First-principles data

Sc2OsPb (P4/mmm, #123) by DFT-r2SCAN → heat of formation -0.5 eV atom⁻¹
As2TeS2 (Cm, #8) by r2SCAN+rVV10 → theoretical density 4.00 g/cm³, formation energy with respect to competing phases 79 meV per atom, crystal binding energy relative to isolated atoms 3.01 eV atom⁻¹
ordered Cs0.2Li0.8Cl (P4/nmm, #129) by DFT-PBE → theoretical density 2.53 g/cm³, formation energy with respect to competing phases 37 meV per atom, crystal binding energy relative to isolated atoms 3.30 eV atom⁻¹
Cs3Hf2Cl9 (P63/mmc, #194) by r2SCAN+rVV10 → volume per atom 30 Å3/atom
CaCo2NiB2 (Cmmm, #65) by DFT-r2SCAN → heat of formation -0.3 eV atom⁻¹
perovskite DyGaO3 by DFT-HSE06 (remark: 4f levels left out) → computed Eg^dir 5.79 eV
CdCl2-type CoCl2 by DFT-HSE06 → computed Eg^dir 4.18 eV; vs lab value: optical gap = 3.35 eV (single crystal, charge-transfer absorption edge)
Cu3PS4 (Pmn21), gap: HSE06, wavelength: 589, thickness: 500 by an independent-particle absorption spectrum (r2SCAN, shifted to HSE06's gap) → computed optical absorption edge minus bandgap 0.17 eV, spread in the absorption edge across light polarizations 0.17 eV, optical absorption coefficient α at 589 nm 0.00 per μm, maximum theoretical power conversion efficiency (PCE) of a solar absorber layer 500 nm thick 13.2 %
GdCr2GeAs (I4mm, #107) by DFT-r2SCAN → volume per atom 18 Å3/atom
CeRh2P2 (P4/nmm, #129) by DFT-r2SCAN → maximum on-site magnetic moment 0.75 Bohr magnetons, magnetization 0.00 T, unsigned degree of spin polarisation at EF 0.0 %, min(E_non-FM) − EFM -23 meV per magnetic atom
Re3Ni3IrPt (P-6m2, #187) by DFT-r2SCAN → volume per atom 13 Å3/atom
FeCrSiO5 (C2/c, #15) by r2SCAN+U → volume per atom 11 Å3/atom
NaRh2H6 (P-6m2, #187) by DFT-r2SCAN → heat of formation 0.0 eV atom⁻¹
Rb2AgBrF8 (Immm, #71) by HSE06 under pressure (with r2SCAN's cells and pressures) → HSE06 volume deformation potential of the minimum direct band gap 0.19 eV
chalcopyrite-type LiPN2 by DFT-r2SCAN → theoretical density 2.95 g/cm³, formation energy with respect to competing phases -212 meV per atom, crystal binding energy relative to isolated atoms 4.60 eV atom⁻¹
EuBrCl (Pnma) by DFT-PBE → net spin moment 2.3 μB per atom
Cs2V4O11 (C2, #5) by r2SCAN+rVV10 → theoretical density 4.23 g/cm³, formation energy with respect to competing phases 81 meV per atom, crystal binding energy relative to isolated atoms 5.60 eV atom⁻¹
Ba2PI (R-3m, #166) by DFT-HSE06 → net spin moment 0.0 μB per atom
KMgAlH6 (I4/mmm) by DFT-r2SCAN → net spin moment 0.0 μB per atom
Ac2CoMnO6 (Fm-3m) by r2SCAN+U → heat of formation -2.8 eV atom⁻¹
NbBO4 (I41/amd, #141) by DFT-r2SCAN → net spin moment 0.0 μB per atom
Ba3Pt3F16 (P-1) by G0W0 from HSE06 → min. Eg^dir (G0W0, HSE06 start) 5.64 eV, excess of the smallest direct quasiparticle bandgap over the fundamental one in one-shot GW from HSE06 0.02 eV
Li2TiF6 (P42/mnm, #136) by DFT-HSE06 → computed electronic band gap 6.9 eV
C28P2OCl6 (P3, #143), spin polarization neglected by r2SCAN+rVV10 → heat of formation -0.2 eV atom⁻¹
La2AsTe (R-3m, #166) by DFT-r2SCAN → net spin moment 0.0 μB per atom
K2H2F3(HF2) (C2, #5) by DFT-r2SCAN → theoretical density 2.32 g/cm³, formation energy with respect to competing phases 17 meV per atom, crystal binding energy relative to isolated atoms 3.59 eV atom⁻¹
Bi3ThO4F5 (P21/m) by DFT-r2SCAN → formation energy with respect to competing phases 26 meV per atom
NaAlC4 (P42/nnm, #134) by DFT-r2SCAN → net spin moment 0.0 μB per atom
wurtz-stannite Ag2MnSnS4 by DFT-r2SCAN → theoretical density 4.55 g/cm³, formation energy with respect to competing phases 6 meV per atom, crystal binding energy relative to isolated atoms 3.53 eV atom⁻¹; vs lab value: density = 4.574 g/cm³ (agmantinite, orthorhombic, natural mineral, from X-ray cell)
CuCo(CO3)2 (P-1, #2) by DFT-r2SCAN → theoretical density 4.32 g/cm³, formation energy with respect to competing phases 5 meV per atom, crystal binding energy relative to isolated atoms 5.36 eV atom⁻¹
InCl (Pnma, #62), start: HSE06 by G0W0 from HSE06 → min. Eg^dir (G0W0, HSE06 start) 3.05 eV, excess of the smallest direct quasiparticle bandgap over the fundamental one in one-shot GW from HSE06 0.58 eV
Mn3ThN4 (I-42m, #121) by DFT-r2SCAN → heat of formation -0.9 eV atom⁻¹